crystal & symmetry & theory & bulk modulus [GPa] & experiment \\
\hline
hexagonal Y$_2$ZrN$_3$ & #194 & r2SCAN & 196 & - \\
rhombohedral Li$_4$MgZr$_3$N$_6$ & #166 & r2SCAN & 154 & - \\
hexagonal Al$_3$BC & #194 & r2SCAN & 142 & - \\
tetragonal Lu$_5$Ge$_3$ & #140 & r2SCAN & 74 & - \\
tetragonal Li$_2$BaS$_2$ & #139 & r2SCAN & 47 & - \\
trigonal NaMg$_2$Sc$_2$Zr$_2$N$_3$ & #164 & r2SCAN & 79 & - \\
Zr2B3 & Cmcm & r2SCAN & 208 & - \\
orthorhombic Sr$_2$HfO$_4$ & #55 & r2SCAN & 122 & - \\
orthorhombic Sc$_2$SbSe & #59 & r2SCAN & 75 & - \\
trigonal SnV$_2$I$_6$ & #164 & r²SCAN+rVV10 & 19 & - \\
Ag3AuTe2 & I4132 & r²SCAN+rVV10 & 53 & bulk modulus = 52 GPa (cubic petzite, powder, high-pressure XRD) \\
Pt10As3Te17 & P1 & r2SCAN & 43 & - \\
tetragonal SrNi$_2$Zn$_3$ & #129 & r²SCAN+rVV10 & 53 & - \\
rhombohedral Hf$_5$Ta$_3$N$_{12}$ & #148 & r2SCAN & 254 & - \\
trigonal Li$_2$Sn$_4$B$_9$N$_9$Se$_8$ & #156 & r²SCAN+rVV10 & 69 & - \\
orthorhombic KCuSc$_2$S$_4$ & #63 & r2SCAN & 65 & - \\
Tl2Sc6Sb3Se6 & P-31m & r2SCAN & 43 & - \\
monoclinic GeSi$_5$ & #5 & r²SCAN+rVV10 & 84 & - \\
monoclinic ZnAl$_3$GeN$_5$ & #8 & r2SCAN & 200 & - \\
monoclinic CsLiNi$_{12}$Sb$_2$O$_{18}$ & #12 & r²SCAN+U & 94 & - \\
trigonal Ba$_3$Ni$_{17}$Ga$_{10}$ & #164 & r2SCAN & 104 & - \\
orthorhombic La$_7$In$_3$O$_2$ & #65 & r2SCAN & 59 & - \\
LaNiO2 & P4/mmm & r2SCAN & 160 & - \\
tetragonal Gd$_2$Ti$_2$O$_5$S$_2$ & #139 & r2SCAN & 139 & - \\
Ta4HgSe & Pmma & r²SCAN+rVV10 & 131 & - \\
orthorhombic VMnSn$_2$Sb$_2$ & #22 & r²SCAN+rVV10 & 74 & - \\
rhombohedral IrO$_2$H & #166 & r2SCAN & 235 & - \\
CaCoPt4AuSn & Pmmn & r2SCAN & 128 & - \\
monoclinic Na$_2$Li$_2$Sr$_2$CaSi$_2$N$_6$ & #8 & r2SCAN & 67 & - \\
orthorhombic MgPtSi & #62 & r2SCAN & 132 & - \\
cubic PtZnGe & #216 & r²SCAN+rVV10 & 139 & - \\
orthorhombic Sc$_2$Hf$_3$ & #63 & PBEsol & 86 & - \\